At the HSE06+SOC level, electrons in K2Cu2GeS4 [P2/c] shows a (PF/τ)_max (300 K, abs(S) ≥ 100 μV/K) of 2.5 ×10¹⁰ W/(m K² s) and a (PF/τ)_max (600 K, abs(S) ≥ 100 μV/K) of 7.1 ×10¹⁰ W/(m K² s).
At the r2SCAN+SOC level, antiperovskite Ca3SnO [Pm-3m] (remark: The undoped crystal's own electrons and holes change the coefficient by 10 μV/K or more up to 10¹⁸ per cm³ at 300 K, up to 10¹⁹ at 600 K and up to 10¹⁹ at 900 K, and the second set's often at heavier doping and lower temperature too. Those values hang on the gap, and on giving electrons and holes the same relaxation time. r2SCAN usually makes a gap too narrow. HSE06 gives these bands a gap of 0.23 eV) shows an intrinsic S at 300 K of -26 μV/K, an intrinsic S at 600 K of -12 μV/K and an intrinsic S at 900 K of 2 μV/K.
According to DFT (r2SCAN), 51R-SiC [R3m] (remark: without LO-TO splitting) has a highest Γ-point phonon frequency of 970 1/cm. Experiment gives SiC (3-layer polytype, F-43m) a highest zone-centre phonon of 795 cm⁻¹ (Raman).
According to DFT (r2SCAN), Hf7ZrO16 [P-1] (at 600 K) has a third-order force as a percentage of the second-order force for classical thermal displacements of 17 and a percent of heat-carrying phonon scattering due to four-phonon processes of 6.
According to r2SCAN+SOC, rhombohedral BiI3 [R-3] has an intrinsic a-axis thermopower at 900 K of -517 μV/K and a thermopower S (undoped, c direction, 900 K) of -253 μV/K.
According to DFT (r2SCAN), defect chalcopyrite manganese thiogallate (at 600 K) has a phonon thermal conductivity of 5.2 W/m-K, a κ_lat without phonon-isotope scattering of 5.2 W/m-K, a lattice thermal conductivity at a grain size of 100 nm of 3.2 W/m-K, a thermal diffusivity of the lattice of 2.8 mm²/s, an isochoric heat capacity Cv of 1.84 MJ/(m³ K) and a heat-capacity-weighted relative anharmonic linewidth (% of phonon frequency) of 2.2.
According to HSE06+SOC, hole transport in MgB2O4 (magnesium metaborate) [C2/c] has a thermoelectric power at 300 K and a carrier density of 1e+18 cm⁻³ of 777 μV/K, a thermoelectric power at 300 K and a carrier density of 1e+19 cm⁻³ of 579 μV/K, a thermoelectric power at 300 K and a carrier density of 1e+20 cm⁻³ of 381 μV/K and a thermoelectric power at 300 K and a carrier density of 1e+21 cm⁻³ of 187 μV/K.
At the r2SCAN+SOC level, negative charge carriers (e⁻) in BaAlGeF [P4/nmm] (remark: The undoped crystal's own electrons and holes change the coefficient by 10 μV/K or more up to 10²⁰ per cm³ at 300 K, up to 10²⁰ at 600 K and up to 10²⁰ at 900 K, and the second set's often at heavier doping and lower temperature too. Those values, of which some even have their sign reversed, hang on the overlap, and on giving electrons and holes the same relaxation time. r2SCAN can close a real gap. HSE06 gives these bands no gap) shows a thermoelectric power at 900 K and a carrier density of 1e+18 cm⁻³ of 34 μV/K, a thermoelectric power at 900 K and a carrier density of 1e+19 cm⁻³ of 34 μV/K, a thermoelectric power at 900 K and a carrier density of 1e+20 cm⁻³ of 26 μV/K and a thermoelectric power at 900 K and a carrier density of 1e+21 cm⁻³ of -49 μV/K.